Computed values

ZnCd3P8 in P1 by DFT-PBEsol => Voigt–Reuss–Hill shear modulus 32.48 GPa, E_VRH 83.71 GPa, ω_max(Γ) of the simulation cell 464.7 cm⁻¹, formation energy referenced to the Pna21 phases of CdP2 and ZnP2 9.645 meV atom⁻¹, polycrystalline Poisson's ratio ν (Hill average) 0.289, polycrystalline longitudinal sound velocity 5.157 km s⁻¹
ZnMg3SeS3 in Pmm2 by r2SCAN+D4 => ε_s 6.9
S2 Se2 Sn1 Ti1 in P-3m1, at 6 GPa by DFT (LDA) => computed energy band gap 0.00 eV
GdOF in R-3m by DFT-HSE06 => highest spin magnetic moment among all atomic sites 6.937 μ_B
Mn2 Se4 Sn1 in Cmmm by DFT-PBEsol => lowest Γ-point phonon frequency excluding acoustic modes (imaginary reported as negative) 59.75 cm⁻¹
GaAl2P3 in P3m1, -2.4% biaxial strain in the (0001) plane by PET-MAD-S 1.6+D3(BJ) (machine-learned potential) => volume per atom 19.4 Å³/atom
TaHfSi2P2 in P4mm by DFT-PBEsol => B_0 166 GPa
Ga3 P1 Sb2 in P3m1 by DFT-HSE06 => density of states N(E) averaged over approximately E_F ± 0.2 eV 0.018 states/eV per atom
rutile germanium dioxide in P42/mnm by GLLB-SC => computed energy band gap 3.57 eV; vs experimental value: band gap 4.68 eV (rutile, 10 K, optical absorption)
magnesium nitride in R-3c, at 16 GPa by DD-RSH-CAM => computed energy band gap 3.32 eV; vs experimental value: Mg3N2 (anti-bixbyite, Ia-3) at ambient pressure: band gap 2.8 eV
Cs1 H5 K2 Na2 in C2/m by DFT (LDA) (remark: doubtful: it includes the strain energy of another functional's geometry) => E_form -0.24 eV per atom
delafossite copper aluminum oxide in R-3m, -1% biaxial strain in the (11-20) plane by DFT-r2SCAN => E_strain 3.495 meV atom⁻¹, average of the two in-plane principal stresses (tension taken as positive) -5.337 GPa
Ag1 Au1 In1 Y1 in F-43m by PET-OMat-S (machine-learned potential) => E_form -0.56 eV per atom
Pb3 Te5 Zn2 in I-4m2 by TASK => reciprocal of the direction-averaged inverse hole effective mass 0.499 mₑ
Cd1 Ga4 P4 Se1 in R3m by PET-OMAD-S (machine-learned potential) => volume per atom 21.4 Å³/atom
Co1 Ge1 Mo1 Rh5 in Pmmm by DFT-PBEsol => volume per atom 13.3 Å³/atom
Ga1 In4 P2 Sb3 in R3m, +2.4% biaxial strain in the (0001) plane by PET-OMat-S (machine-learned potential) => volume per atom 32.2 Å³/atom
Ba1 O6 S1 Se1 in R3, +1.6% biaxial strain in the (0001) plane, other dimensions held by HSE06+D3 (remark: doubtful: a control may not isolate what it is meant to, or may not be quite as described) => computed direct band gap 5.526 eV, E_strain 1.230 meV atom⁻¹, average of the two in-plane principal stresses (tension taken as positive) 0.965 GPa
Mg1 S1 Sb1 in Pmn21 by DFT-PBEsol => volume per atom 22.5 Å³/atom
Lu1 O6 Sb1 Sn1 in P312 by SevenNet-0 (machine-learned potential) => E_form -2.19 eV per atom
Al4PAs2Sb in I-42m by DD-RSH-CAM => computed energy band gap 1.81 eV
O8 Sb2 Sn1 Sr1 in C2/m by G0W0+BSE => binding energy E_b of the lowest-energy direct exciton 0.709 eV, lowest dipole-allowed exciton energy 3.286 eV, refractive index n at 589 nm with electron-hole interaction 1.922
TiAl3-type TaPt3 by DFT-r2SCAN => E_form -0.76 eV per atom
Cu1 Pt2 W1 in P4/mmm by DFT-HSE06 (remark: doubtful: it includes the strain energy of another functional's geometry) => E_form -0.30 eV per atom
Ag2 Hg1 S3 Se1 Si1 in Cm by DFT-HSE06 => volume per atom 23.4 Å³/atom
Ba1 O3 Pb1 Sn1 in Cc by MACE-MPA-0 (machine-learned potential) => E_form -1.86 eV per atom
VPt5 in P4/mmm by DFT (LDA) => density of states N(E) averaged over approximately E_F ± 0.2 eV 1.194 states/eV per atom
Al4P3As in P-4m2, -1% biaxial strain in the (001) plane by GFN1-xTB (tight binding) (remark: without LO-TO splitting) => ω_max(Γ) 428 cm⁻¹
Hg5 Mg1 Se4 Te2 in P3m1, -1% biaxial strain in the (0001) plane by PET-MAD-S 1.6 (machine-learned potential) => volume per atom 30.8 Å³/atom
F6 K2 Mg1 Zn1 in Fm-3m by DFT-HSE06 (remark: doubtful) => reciprocal of the direction-averaged inverse hole effective mass 4.670 mₑ
C2 Hf1 Sn3 Zr4 in Fmmm by DFT-PBEsol => lowest Γ-point phonon frequency excluding acoustic modes (imaginary reported as negative) -182.0 cm⁻¹
KInS in P21/m, +3% biaxial strain in the (001) plane by DFT-r2SCAN => lowest Γ-point phonon frequency excluding acoustic modes (imaginary reported as negative) 47.51 cm⁻¹, orientationally averaged electronic relative permittivity ε_r,∞ 5.562, n_∞ (orientational average) 2.358